Calculated properties

compound  symmetry  case  theory  remark  atomic volume [A^3/atom]  measured
AsTe  Fm-3m  +0.5% uniaxial strain along [001]  r2SCAN  -  25.8  -
HfZrPtTe6  P3m1  -  r2SCAN+rVV10  -  29.3  -
InSbSeTe2  R3m  under 2 GPa pressure  PET-OMAD-S+D3(BJ) (machine-learned potential)  -  26.2  -
CsTlRuBr6  P4_2/mmc  -  PET-OMat-S (machine-learned potential)  -  34.1  -
ZrTi3Co2Ni2Ge4  Pm  under 4.5 GPa pressure  HSE06  -  13.6  -
Sr3Zn4Si2  C2/m  -  PBEsol  -  23.4  -
La2CrIr3P4  P-4m2  -  MACE-MPA-0 (machine-learned potential)  -  17.3  -
Ga2Al4N3As3  Cm  +2% [010] uniaxial strain  PBEsol  -  16.1  -
RbKNaAs  P63mc  -  PET-MAD-S 1.6 (machine-learned potential)  -  34.3  -
In6TaVO8  Pmm2  (001) biaxial strain, ε = +1.6%  PBEsol  -  18.7  -
CaAuGa6  P4/mmm  (001) biaxial strain, ε = -1.5%  PBEsol  -  19.4  -
TaTiMoPd  P4mm  -  r2SCAN+rVV10  -  16.1  -
TaV2Ge2  P4/mbm  -  r2SCAN  -  14.8  -
C4H5ClN2O4  P2_1/c  -  r2SCAN+D3(BJ)  -  9.9  volume 10.63 Å³/atom (294 K, diffraction)
PrVO3  Pm-3m  -  r2SCAN  doubtful  11.6  volume 11.77 Å³/atom (diffraction)
ScNi2  Fd-3m  -  r2SCAN  -  13.4  volume 13.72 Å³/atom (diffraction)
Ti2Co3Zn  P-3m1  -  r2SCAN  -  12.2  -
Lu2Si2Se7  C2/m  -  r2SCAN  -  27.6  -
TaMo  Fd-3m  -  OFR2  -  16.5  -
Cd4SSe2Te  Amm2  under 4 GPa pressure  Stillinger-Weber (force field)  -  26.5  -
MnAu5  Pmmn  spin-paired calculation  r2SCAN  -  16.6  -
barium hexafluoroiridate(IV)  R-3m  +1.5% [11-20] uniaxial strain  PBEsol  -  14.6  unstrained BaIrF6 (R-3): volume 14.38 Å³/atom (293 K, diffraction)
wolframite-type indium niobate  -  +0.5% [010] uniaxial strain  PBEsol  -  12.1  unstrained InNbO4 (P2/c): volume 11.96 Å³/atom (diffraction)
Cd2HgS2Te  I-4m2  -  Stillinger-Weber (force field)  -  27.7  -
C20Br14N4  P-1  at 3 GPa  MACE-MPA-0+D3(BJ) (machine-learned potential)  -  17.8  -
Ga4N2PAs  Pmm2  -  vdW-DF-cx  doubtful: it relaxed to a cell whose proportions differ from the given one's by over 8%  19.2  -
GaBi5  C2/c  under 6 GPa pressure  r2SCAN+rVV10  -  27.8  -
Ag5Pt2  I4/mmm  -  r2SCAN+SOC  -  16.5  -
NiCu4  P42/m  at 8 GPa  PBEsol  -  10.7  -
In3Ga2P2As3  Cm  -  r2SCAN  -  25.0  -
Mn4C  Pm-3m  -  HSE06  doubtful  14.6  -
ZrSe3  Cmcm  at 1 GPa  rev-vdW-DF2  -  23.5  ZrSe3 (P21/m) at ambient pressure: volume 23.74 Å³/atom (diffraction)